Calculations on KAg2YCl6 (R-3) (on the lattice of KAg2BiCl6) with PBEsol (remark: without LO-TO splitting) yield a highest zone-center phonon of 247 cm-1.
With LDA, we obtain for CdZn4SeTe4 (Imm2) (remark: without LO-TO splitting) a highest zone-center phonon of 225 cm-1.
Calculations on ordered In$_{0.375}$Ga$_{0.625}$P$_{0.25}$As$_{0.75}$ (R3m) (+0.8% biaxial strain parallel to (0001)) with r²SCAN (remark: without LO-TO splitting) yield a highest zone-center phonon of 361 cm-1.
Calculations on MgCo5 (P-62m) (on the lattice of MgRh5) with r²SCAN (remark: doubtful: a control may not isolate what it is meant to, or may not be quite as described; without LO-TO splitting) yield a highest zone-center phonon of 302 cm-1.
With PBEsol, we obtain for ScCoNiB$_{2}$ (I$\bar{4}$m2) (remark: without LO-TO splitting) a highest zone-center phonon of 572 cm-1.
With PET-OMAD-S (machine-learned potential), we obtain for Sr$_{2}$IrH$_{5}$ (I4mm) (+3.6% uniaxial deformation along [001]) (remark: without LO-TO splitting) a highest zone-center phonon of 1920 cm-1.
Measurements on unstrained CaMoO4 (I41/a) find a highest zone-centre phonon of 879 cm⁻¹ (spontaneous Raman). Calculations on scheelite-type calcium molybdate (I4$_{1}$/a) (under biaxial strain of +2% in the (001) plane, other dimensions fixed) with PBEsol (remark: without LO-TO splitting) yield a highest zone-center phonon of 869 cm-1.
Calculations on Cd$_{5}$Cu (P4/mmm) (lattice fixed to that of Au$_{5}$Cu) with r²SCAN (remark: without LO-TO splitting) yield a highest zone-center phonon of 214 cm-1.
With PBEsol, we obtain for PdSn$_{2}$ (I4/mcm) (remark: without LO-TO splitting) a highest zone-center phonon of 182 cm-1.
With vdW-DF-cx, we obtain for matlockite-type BaFCl (+3.6% shear deformation between [001] and [110]) (remark: doubtful: differences from other cells or methods may come from unequal k-meshes, smearings or other settings; without LO-TO splitting) a highest zone-center phonon of 298 cm-1.
With PET-OMAD-S (machine-learned potential), we obtain for W$_{2}$MoRu (Fm$\bar{3}$m) (remark: without LO-TO splitting) a highest zone-center phonon of 215 cm-1.
With PET-OMat-S (machine-learned potential), we obtain for MgZrCu4 (F-43m) (remark: without LO-TO splitting) a highest zone-center phonon of 300 cm-1.